Ni5B3 (C2/m) | r2SCAN | magnetization M: 0.00 μ_B/atom
CaPtOF2 (Pmm2) | r2SCAN | crystallographic density Dx: 7.16 g/cm^3 | energy above the convex hull of competing phases: 80 meV atom⁻¹ | atomization energy per atom: 5.14 eV/atom | N(EF): 0.18 per eV per atom
Mn2FeMoO6 (R3) | r2SCAN+U | formation enthalpy: -1.93 eV/atom
RuCu (P-3m1) | r2SCAN | formation enthalpy: 0.15 eV/atom
Lu2FeCoC2 (P42/mcm), double counting: fixed, bands: r2scan, kelvin: 600 | r2SCAN+DMFT at 600 K with a fixed double counting | proportion of states on the magnetic ions at the poorer edge of the DMFT band gap, defined as 0 if the gap is absent or set by a broad band: 0.00 %
Os6B5 (P63/mmc), spin polarisation off | r2SCAN | crystallographic density Dx: 16.92 g/cm^3 | atomization energy per atom: 7.47 eV/atom | N(EF): 0.222 per eV per atom
Si2Sb3 (P-1) | r2SCAN+rVV10 | average volume per atom: 27.3 Å³ per atom
Cu2ZnMn(AsO4)2 (P1) | r2SCAN+U | magnetization M: 0.00 μ_B/atom
ordered MnRh2Sn0.5Ge0.5(111) surface (P4/mmm) | r2SCAN | surface energy: 1.76 J m-2
CrGe2O6 (Fdd2) | r2SCAN | crystallographic density Dx: 5.79 g/cm^3 | energy above the convex hull of competing phases: 24 meV atom⁻¹ | atomization energy per atom: 5.06 eV/atom
NbMn2GaC2 (P63/mmc) | r2SCAN | highest magnetic moment on any atom: 2.13 μB | volume magnetization μ0M: 0.00 T | absolute spin polarisation at the Fermi level: 0.00 % | E(lowest non-FM order) − E(FM): -26 meV per magnetic atom
sodium nickel oxide (NaNiO2) (C2/c) | r2SCAN+U | magnetization M: 0.00 μ_B/atom
VMnRu2 (Fm-3m), double counting: fixed, bands: r2scan, kelvin: 600 | r2SCAN+DMFT at 600 K with a fixed double counting | proportion of states on the magnetic ions at the poorer edge of the DMFT band gap, defined as 0 if the gap is absent or set by a broad band: 0.00 %
germanium dioxide (GeO2) (I41/amd) | r2SCAN | ε_elec from r2SCAN: 3.71; vs measured: GeO2 (P42/mnm): electronic permittivity = 4.1 (in the basal plane)
CaB2C2 (P4/mbm) | r2SCAN+rVV10 | elastic shear modulus: 98 GPa | E: 239 GPa
La2CoN2 (I4/mmm) | r2SCAN (remark: the magnetic order is undecided) | E(lowest non-FM order) − E(FM): -1 meV per magnetic atom
Ruddlesden–Popper Sr3V2O7 (I4/mmm) | HSE06 | highest magnetic moment on any atom: 0.75 μB | volume magnetization μ0M: 0.00 T | E(lowest non-FM order) − E(FM): -53 meV per magnetic atom
ZrTaNb4Mn9Sn5 (I-4) | r2SCAN | formation enthalpy: -0.08 eV/atom
CsEuScF7 (Cmcm) | HSE06 | theoretical energy gap: 4.83 eV
hematite (ferric oxide) | r2SCAN+U | maximum altermagnetic spin splitting: 0.47 eV | mean altermagnetic spin-splitting energy ⟨ΔE⟩: 0.081 eV | E(lowest non-altermagnetic order) − E(lowest altermagnetic order): 69.9 meV per magnetic atom
defect chalcopyrite zinc indium telluride | r2SCAN+rVV10 | formation enthalpy: -0.47 eV/atom
calcium nitride (Ca3N2) (C2/m) | r2SCAN | elastic shear modulus: 28 GPa | E: 73 GPa
VMn (Pm-3m) | PBEsol+DMFT at 600 K with a fixed double counting, paramagnetic | PM-state E_gap (DMFT): 0.0 eV | m*/m_band (DMFT): 1.33 | Sommerfeld coefficient γ per formula unit from DMFT: 2.6 mJ/(mol K²) | largest unscreened (instantaneous) local moment along one axis within DMFT: 1.98 μB | largest long-lived local moment along one axis in paramagnetic DMFT: 0.19 μB
Ba7Mo4Tc4O24 (P-43m), double counting: following, bands: r2scan, kelvin: 600 | r2SCAN+DMFT at 600 K, paramagnetic | PM-state E_gap (DMFT): 0.0 eV | long-time μ_loc (DMFT): 1.30 μB | instantaneous local moment from dynamical mean-field theory: 2.04 μB